formula	space group	system	theory	remark	result	lab value
Sc5InN6	C2/m	-	PBEsol	-	average volume per atom 11 Å³ per atom	-
cubic SrVO₃	Pm3̄m, No. 221	-	BLYP	-	average volume per atom 12 Å³ per atom	volume = 11.32 Å³/atom (diffraction)
fluorite-type magnesium fluoride	Fm3̄m, No. 225	-	HSE06	-	calculated Eg 8.6 eV	MgF2 (P42/mnm): band gap = 12.2 eV
MgCdTe₂	I4̄2d, No. 122	uniaxially strained by +3% along [001], zero transverse strain	PBE0	-	calculated Eg 2.9 eV	-
HfSSe	-	nanosheet	HSE06	-	conduction band minimum below the vacuum level 4.8 eV	-
magnesium phosphide	P3̄m1, No. 164	-0.5% (0001) biaxial strain	PBEsol	-	average volume per atom 19 Å³ per atom	unstrained Mg3P2 (Pn-3m): volume = 20.75 Å³/atom (diffraction)
Ag₂Pd₇Sn₃	P3m1, No. 156	-	MACE-MPA-0 (machine-learned potential)	without LO-TO splitting	ω_max(Γ) 161 cm⁻¹	-
CaF2	Fm-3m	-1.5% uniaxial strain along [110]	PET-OMAD-S (machine-learned potential)	without LO-TO splitting	ω_max(Γ) 324 cm⁻¹	unstrained CaF2 (fluorite, Fm-3m): highest zone-centre phonon = 323 cm⁻¹ (single crystal, 300 K, Raman spectroscopy)
Sr2SnRuO6	I4/m	-	PBE	-	electronic DOS in a window of about ±0.2 eV centered on the Fermi energy 0.495 states/eV per atom; DOS spin polarization near EF -99.94 %; maximum site-projected spin moment 1.066 Bohr magnetons	-
RbAuC₂N₂	R3̄, No. 148	-	PBE	-	enthalpy of formation -0.2 eV atom⁻¹	-
NaLiMn₃O₆	C2, No. 5	uniaxially strained by +3% along [100], zero transverse strain	PBEsol	-	mean nearest-neighbour distance 1.956 Å; shortest Mn–X distance (X in the first shell) 1.878 Å; d_max from Mn to its first coordination shell 2.246 Å	-
SnGeSTe	R3m	-3.6% biaxial strain in the (0001) plane, other dimensions held	rev-vdW-DF2	-	lowest zone-center optical phonon frequency (negative if imaginary) 72.63 cm⁻¹	-